Computed values

LDA (VWN) predicts that LaMnCo (space group Imma) ((001)-plane biaxial strain: -3%) has a magnetic moment of 1.0 μB per atom.

MS2 predicts that Hf2ZrNiSi4 (space group Pm) (under uniaxial strain of -1% in the [010] direction) has a calculated energy band gap of 0.0 eV.

MACE-MPA-0 (machine-learned potential) gives rutile SnO2 (space group P4_2/mnm) ((001)-plane biaxial strain: +1%) a strain energy per atom of 2.013 meV atom⁻¹ and an average in-plane stress (σxx + σyy)/2 (tensile > 0) of 2.545 GPa.

LDA predicts that cubic Rb3Bi has an average volume per atom of 41 Å³ per atom.

PET-OMAD-S (machine-learned potential) gives Ta2Mo (space group P-3m1) an elastic constant C44 of 75.81 GPa, a ν_VRH of 0.363, a longitudinal sound velocity vl (polycrystalline) of 4.328 km s⁻¹, an aggregate shear-wave velocity VS of 2.006 km s⁻¹ and a ΘD (elastic) of 262.5 K.

MACE-MPA-0 (machine-learned potential) predicts that ReRu9 (space group P-6m2) (+1% biaxial strain in the (0001) plane, other dimensions held) has a strain energy per atom of 7.235 meV atom⁻¹ and an average in-plane stress (σxx + σyy)/2 (tensile > 0) of 8.047 GPa.

rev-vdW-DF2 predicts that α-GeTe (space group R3m) has an average volume per atom of 28 Å³ per atom. Measurements on GeTe (Fm-3m) find a volume of 27.16 Å³/atom (diffraction).

r2SCAN predicts that SiO2 (space group I4/mmm) ((001)-plane biaxial strain: +0.5%) has an average electron effective mass of 0.61 m₀. When SiO2 (amorphous) is measured, the electron mass is 0.5 m_e (film, tunnelling effective mass, thermally grown thin oxide, Fowler-Nordheim tunnelling).

rigid-ion Morse (force field) gives cubic BaTiO3 (space group Pm-3m) (-3.6% uniaxial strain along [111]) an average volume per atom of 13 Å³ per atom. Experimentally, unstrained BaTiO3 (Pm-3m) has a volume of 13.61 Å³/atom (diffraction).

PBEsol predicts that LaAlO3 (space group I4/mcm) has an average volume per atom of 11 Å³ per atom. As measured, LaAlO3 (Pm-3m) has a volume of 11.08 Å³/atom (diffraction).

SevenNet-l3i5 (machine-learned potential) predicts that Nb8C5 (space group R-3m) has a heat of formation of -0.5 eV per atom.

LDA predicts that In2Ga2N3Sb (space group Amm2) has a DOS near EF (about ±0.2 eV) of 0.192 states/eV per atom.

HSE06@PBE gives W3MoSe4Te4 (space group Cm) (+0.8% biaxial strain in the (100) plane) a calculated smallest direct gap of 1.316 eV.

PBEsol gives Ti5CN4 (space group R-3m) (-1% biaxial strain in the (0001) plane) a strain perpendicular to the (0001) plane of 0.664 %.

PET-OMat-S (machine-learned potential) gives Ag2CoMnO4 (space group I-4m2) a B0 of 130 GPa.

PBEsol gives HfZr2RuN2 (space group Amm2) an average volume per atom of 14 Å³ per atom.

PBEsol gives ringwoodite (Mg2SiO4) (uniaxial ε_[110] = -2.4%, ε⊥ = 0) (remark: doubtful) a hole conductivity effective mass (directional harmonic mean) of 1.941 m₀.

PBE predicts that double perovskite Ba2CaMoO6 has a calculated energy band gap of 2.1 eV.

PBEsol gives WN (space group P6_3/mmc) an average volume per atom of 10 Å³ per atom. In experiments on WN (P-6m2), the volume is 10.23 Å³/atom (diffraction).

LDA gives ZrGe2O6 (space group C222) a theoretical density of 3.227 g/cm^3, an average distance from each atom to its closest neighbor of 1.752 Å, an a-axis lattice constant of 5.409 Å, a length of lattice vector b of 10.18 Å, a c-axis lattice parameter of 6.215 Å and an average distance from the Zr site to its 4 nearest neighbors of 1.934 Å.

r2SCAN+rVV10 predicts that Ca3Ga2O5Cl2 (space group I4/mmm) (-1% uniaxial strain along [110]) has a calculated energy band gap of 3.3 eV.

EAM (force field) gives L12 PtCu3 a longitudinal sound velocity vl (polycrystalline) of 4.134 km s⁻¹, an aggregate shear-wave velocity VS of 1.952 km s⁻¹ and a ΘD (elastic) of 287.2 K.

PBE gives Sb2TiAlO6 (space group Pmm2) (P = 5 GPa) (remark: doubtful: it relaxed to a cell whose proportions differ from the given one's by over 8%) an average volume per atom of 12 Å³ per atom.

PBEsol predicts that ThPd2Ge2 (space group I4/mmm) has a DOS near EF (about ±0.2 eV) of 0.458 states/eV per atom, a Voigt–Reuss–Hill shear modulus of 50.85 GPa, a VRH Young's modulus of 136.6 GPa, an elastic constant C11 of 197.6 GPa, an elastic constant C12 of 99.24 GPa and an elastic constant C13 of 126.8 GPa.